DFT results

formula, space group, case, lab value, method, remark, result
wurtzite boron phosphide(10-10) slab, -, d_slab = 13.8 Å, "BP (F-43m): smallest direct gap = 4.25 eV (film, photo- and electroreflectance)", rSCAN, -, theoretical smallest valence-to-conduction band gap at the same k-point 1.652 eV
Ti3O2(10-11) slab, "R-3c, no. 167", d_slab = 6.3 Å, -, DFT-PBEsol, -, density of electronic states g(E) within roughly 0.2 eV on either side of the Fermi level 0.729 states/eV per atom
ordered W0.5Mo0.5O2, "P-6m2, no. 187", "neutral V_W defect, periodic cell with 24 atoms", -, PBE+D3(BJ), -, net magnetic moment of the simulation cell (spin only) 0.088 μ_B; largest atomic spin magnetic moment 0.018 μ_B
Cd3S2Se, "P3m1, no. 156", "neutral Cd_i defect, 36-atom cell, μi = μi(pure element)", -, DFT-PBE, -, ΔEf 1.83 eV
Na2AgIn3S6, "C2/m, no. 12", -, -, DFT-PBEsol, -, reciprocal of the direction-averaged inverse hole effective mass 0.460 m_e; Voigt–Reuss–Hill shear modulus 29.82 GPa; isotropic Young's modulus in the Voigt–Reuss–Hill (VRH) scheme 76.71 GPa; maximum phonon frequency at Γ (simulation cell) 285.5 cm⁻¹; mixing energy relative to NaInS2 and AgInS2 in the R-3m structure -0.843 meV/atom; VRH Poisson's ratio 0.286
TiWN, "P3m1, no. 156", -, -, DFT-PBE, -, average volume per atom 12.3 A^3/atom
In2AlAs3, "I-4m2, no. 119", "neutral As_Al defect, periodic cell with 30 atoms", -, DFT-r2SCAN, -, theoretical widest gap in the density of states around EF 0.672 eV; theoretical gap between the highest occupied and lowest unoccupied levels 0.672 eV
WMoCuAl5, "P4/mmm, no. 123", "Pt_Cu defect, 1-in-4 replacement", -, DFT-r2SCAN, -, density of electronic states g(E) within roughly 0.4 eV on either side of the Fermi level 0.220 states/eV per atom
Fe2Co2PtNi(010) slab, "Amm2, no. 38", d_slab = 7.3 Å, -, DFT-r2SCAN, -, WF 4.61 eV
lead selenide (PbSe), -, "(001) slab, t ≈ 9 Å, outermost Pb atoms replaced with Mg", -, WC, -, electron affinity 4.69 eV
Ge3Si, R3m, -, -, HSE06@PBE, -, theoretical smallest valence-to-conduction band gap at the same k-point 0.784 eV
Zn2PI(11-20) slab, "P3m1, no. 156", d_slab = 8.1 Å, -, DFT-PBE, -, ionization potential (IP) 5.37 eV
Y2ZnCu, Fm-3m, -, -, DFT-PBE, -, crystallographic density Dx 5.788 g/cm^3; average nearest-neighbor distance ⟨dNN⟩ 3.057 angstrom; cell length a 7.061 angstrom; mean Zn–neighbor distance (8 nearest neighbors) 3.057 angstrom; mean Cu–neighbor distance (8 nearest neighbors) 3.057 angstrom
SnSi2C3, "I-4m2, no. 119", "neutral C_i defect, periodic cell with 30 atoms", -, DFT-PBEsol, "doubtful: the moment doesn't fit the electron count, so bands are partly filled on this k-mesh", theoretical widest gap in the density of states around EF 0.376 eV; theoretical gap between the highest occupied and lowest unoccupied levels 0.000 eV
PtSn4, Ccce, "(110) surface, 5.6 Å film", "PtSn4 (orthorhombic PtSn4, Ccce): work function = 4.7 eV (film, (010) face, photoemission secondary electron cut-off)", DFT-PBEsol, -, WF 4.40 eV
ordered Hf0.5Zr0.5N, "P-3m1, no. 164", "neutral V_N defect (next to 3 Hf and 3 Zr), 32-atom cell, μi = μi(pure element)", -, DFT-PBE, doubtful: it includes the strain energy of another functional's geometry, ΔEf 3.47 eV